DFT results

| Compound | Symmetry | System | Theory | Remark | Result | experiment |
|---|---|---|---|---|---|---|
| Ca3AlN3 | P4/mmm | - | GGA-PBEsol | - | enthalpy of formation -0.89 eV/atom | - |
| Bi8Te9 | R-3m | -2% biaxial strain in the (0001) plane | r2SCAN+D3(BJ) | - | ΔE vs. the undeformed cell 6.090 meV/atom; average of the two in-plane principal stresses (tension taken as positive) -1.416 GPa | - |
| CsKMoF6 | F-43m | +2.4% uniaxial strain along [111] | GGA-PBE | - | net magnetic moment μ 0.22 μB/atom | - |
| Pb2SSe | P2_1/m | +2.4% uniaxial strain along [001] | MACE-MPA-0 (machine-learned potential) | - | volume per atom 28.9 Å³/atom | - |
| α-GaN | - | -0.5% biaxial strain in the (0001) plane | GFN1-xTB (tight binding) | - | volume per atom 12.9 Å³/atom | unstrained GaN (P63mc): volume = 11.52 Å³/atom (diffraction) |
| delafossite CuInO2 | R-3m | - | GGA-PBEsol | without LO-TO splitting | top zone-centre optical mode 655 1/cm | highest zone-centre phonon = 678 cm⁻¹ (3-layer polytype, powder, Raman) |
| RbInBr4 | P2_1/c | - | GGA-PBEsol | - | hole eff. mass (directional harmonic avg.) 2.549 m_0; modulus of rigidity (Hill average) 6.72 GPa; E_VRH 17.70 GPa; polycrystalline Poisson's ratio ν (Hill average) 0.318; longitudinal wave speed c_L in a polycrystal 2.445 km/s | - |
| rhombohedral BiFeO3 | R3c | - | rSCAN | - | highest spin moment of any atom 3.935 μB | ordered moment = 4.11 μB (rhombohedrally distorted perovskite, single crystal, for Fe) |
| MgSn3O4 | Pm | - | GGA-PBEsol | - | volume per atom 19.0 Å³/atom | - |
| In3O4Cl | P4/mmm | - | GGA-PBE | - | computed band-gap energy 0.00 eV | - |
| Cd2ZnS2Se | Imm2 | - | GGA-PBE | - | effective mass of electrons 0.11 m_0 | - |
| rhombohedral CsGeCl3 | R3m | +1.5% biaxial strain in the (0001) plane, other dimensions held | GGA-PBE | - | lowest ω_opt(Γ) (< 0 if imaginary) 22.59 1/cm | - |
| zinc-blende ZnS | F-43m | - | GGA-PBEsol | - | computed band-gap energy 2.09 eV | band gap = 3.8 eV (cubic, single crystal) |
| InGaAl2O6 | R3 | -2% biaxial strain in the (10-10) plane | GGA-PBE | - | effective mass of electrons 0.29 m_0 | - |
| SnGe2N4 | R3m | - | HSE | - | computed band-gap energy 1.93 eV | - |
| Ni6SbSe2 | I4mm | on the lattice of Ni6SbTe2 | DFT-LDA | - | electronic DOS in a window of about ±0.2 eV centered on the Fermi energy 0.841 states/eV per atom | - |
| body-centered cubic Rb | - | - | rev-vdW-DF2 | - | incompressibility 5 GPa | bulk modulus = 2.6 GPa (cubic, 298 K) |
| orthorhombic PtSi | Pnma | +3% biaxial strain in the (100) plane | PET-OMat-S (machine-learned potential) | - | volume per atom 15.7 Å³/atom | unstrained PtSi (Pnma): volume = 14.79 Å³/atom (diffraction) |
| PtNiSi2 | Pmn21 | - | vdW-DF-cx | - | electronic DOS in a window of about ±0.2 eV centered on the Fermi energy 0.282 states/eV per atom | - |
| TaP | P-6m2 | on the lattice of MoP | PET-OMat-S (machine-learned potential) | - | modulus of rigidity (Hill average) 150.5 GPa; E_VRH 385.9 GPa; elastic stiffness constant C11 381.8 GPa; elastic stiffness constant C12 206.6 GPa; elastic stiffness constant C13 237.0 GPa; elastic stiffness constant C33 603.9 GPa | - |
| Fe3Co3Si2 | R3m | -1% biaxial strain in the (0001) plane | MACE-MPA-0 (machine-learned potential) | - | ΔE vs. the undeformed cell 3.381 meV/atom; average of the two in-plane principal stresses (tension taken as positive) -4.979 GPa | - |
| WSn2 | P6222 | - | PET-OMAD-S (machine-learned potential) | - | volume per atom 19.1 Å³/atom | - |
| Al6PAs2Sb3 | P3m1 | +2.25% biaxial strain in the (0001) plane | PBE0 | - | computed smallest direct gap 1.671 eV | - |
| Cs2AgInBr3Cl3 | Cmmm | - | GGA-PBEsol | - | enthalpy of formation -1.33 eV/atom | - |
| VNbO4 | Pbcn | - | GGA-PBEsol | - | enthalpy of formation -2.62 eV/atom | - |
| Mg3Cd2Zn3S8 | Cmm2 | - | GGA-PBEsol | - | volume per atom 21.8 Å³/atom | - |
| L10 PtPd | P4/mmm | - | rVV10 | without LO-TO splitting | top zone-centre optical mode 195 1/cm | - |
| Ba2HfTiO6 | P4/mmm | - | DFT-LDA | doubtful: the cells may differ in a second way, such as a distortion that only some of them made, so their differences needn't come from the stated change | energy per atom referenced to the Pmm2 atomic arrangement 0.718 meV/atom | - |
| InGaAlN3 | Cmc2_1 | at 10 GPa | GGA-PBEsol | doubtful | hole eff. mass (directional harmonic avg.) 0.589 m_0 | - |
| ZnNi2O4 | Fd-3m | spins alternating (001) planes | AM05 | - | computed band-gap energy 0.00 eV | - |
| KHF2 | I4/mcm | -1.2% biaxial strain in the (110) plane | GGA-PBE | - | computed band-gap energy 7.78 eV | - |
| In2PAs | P3m1 | - | GGA-PBEsol | doubtful: the gap is so narrow that the bands may be crossed or inverted | computed band-gap energy 0.04 eV | - |